r2SCAN+U predicts that La2SrO4 [No. 166] has a volume per atom of 16.9 A^3/atom.
r2SCAN, against HSE06's band edges predicts that a H_i center in VBi3O7 [No. 2] has a donor depth below Ec of 0.89 eV, a depth of the defect's deepest level from the nearer band edge of 0.89 eV, an acceptor ionisation energy (EA − EV) of 2.94 eV and a defect formation energy of the +1 hydrogen interstitial at the valence band edge with respect to gaseous H2 of -1.73 eV.
r2SCAN+U gives AuGe7V16O48 [No. 1] a formation energy of -2.16 eV atom⁻¹.
DFT-r2SCAN gives In4Ni3 [No. 12] a total magnetic moment per atom of 0.00 μB/atom.
DFT-r2SCAN predicts that La3Al5O12 [Ia-3d] has a theoretical density of 5.19 g/cc, an energy relative to competing phases of 69 meV/atom and a cohesive energy Ec of 6.66 eV atom⁻¹.
DFT-r2SCAN gives Be2Ge2AsP3 [No. 5] a formation energy of -0.31 eV atom⁻¹.
DFT-r2SCAN predicts that Ni6MoNb [No. 187] has a shear modulus of elasticity of 97 GPa and a tensile modulus of 257 GPa.
DFT-r2SCAN predicts that Zn3Ni2La [No. 38] has a total magnetic moment per atom of 0.00 μB/atom.
DFT-r2SCAN gives BiAs3O9 [No. 164] a bulk modulus K of 125 GPa.
DD-r2SCANH with spin-orbit coupling gives Al3GaTe6 [No. 4] an energy by which the lowest direct gap exceeds the band gap with the DD-r2SCANH functional of 0.40 eV.
r2SCAN with spin-orbit coupling predicts that Cd3HgS4 [No. 215] has a r²SCAN valence-band split-off gap Δso of 0.006 eV, a r2SCAN spin splitting at the valence band maximum of 5 meV, a r2SCAN spin splitting at the conduction band minimum of 0.000 meV, a linear spin-splitting coefficient at the conduction band minimum (r2SCAN) of 0.00 eV Å and a Rashba contribution to the spin texture at the conduction band edge (r2SCAN) of 0.00 %.
r2SCAN+rVV10 gives MgPb2Se3 [No. 62] a total magnetic moment per atom of 0.00 μB/atom.
DFT-r2SCAN predicts that BaSrCaH4Cl2 [P4/nmm] has a theoretical density of 3.33 g/cc, an energy relative to competing phases of 38 meV/atom and a cohesive energy Ec of 3.40 eV atom⁻¹.
r2SCAN+D4 gives TiTe5 [No. 63] a particle elongation (Gibbs–Wulff construction) of 1.31, an equilibrium crystal shape (ECS) flatness of 2.46, a dominant facet family's share of the equilibrium crystal shape (ECS) area of 48 %, a Wulff-averaged surface energy of 0.23 J/m2, an E_form (5 nm NP) of -0.343 eV atom⁻¹ and an equilibrium crystal shape (ECS) sphericity Ψ of 0.78.
DFT-r2SCAN gives Ta3NbN4 [P-6m2] a shear modulus of elasticity of 251 GPa and a tensile modulus of 608 GPa.
DFT-PBEsol gives Mo2Ti3GeC4 [No. 194] a total magnetic moment per atom of 0.00 μB/atom.
DFT-r2SCAN predicts that CoSmGe2 [No. 63] has a bulk modulus K of 102 GPa.
PBEsol ΔSCF, scaled to measurement gives Al4La4BaLi10SiO20 [No. 8] an estimated energy of the first Ce³⁺ 4f–5d absorption band of 3.25 eV.
r2SCAN+rVV10 gives a (21-30) slab of CdNa2 [No. 194] a surface energy γ of 0.23 J/m2.
DFT-r2SCAN predicts that LaCuSb2 [I4/mmm] has a volume per atom of 25.2 A^3/atom.
DFT-r2SCAN predicts that AlGaMo [No. 63] has a theoretical density of 7.07 g/cc, an energy relative to competing phases of 27 meV/atom, a cohesive energy Ec of 4.26 eV atom⁻¹ and a D(EF) of 0.23 per eV per atom.
DFT-r2SCAN gives Yb2Ge2O7 [Fd-3m] (remark: the magnetic order is undecided) a total magnetic moment per atom of 0.18 μB/atom.
DFT-r2SCAN predicts that Rh3NaO6 [No. 12] has a theoretical density of 5.43 g/cc, an energy relative to competing phases of 89 meV/atom and a D(EF) of 0.50 per eV per atom.
DFT-r2SCAN gives a (001) slab of MgAs [No. 61] a surface energy γ of 0.63 J/m2.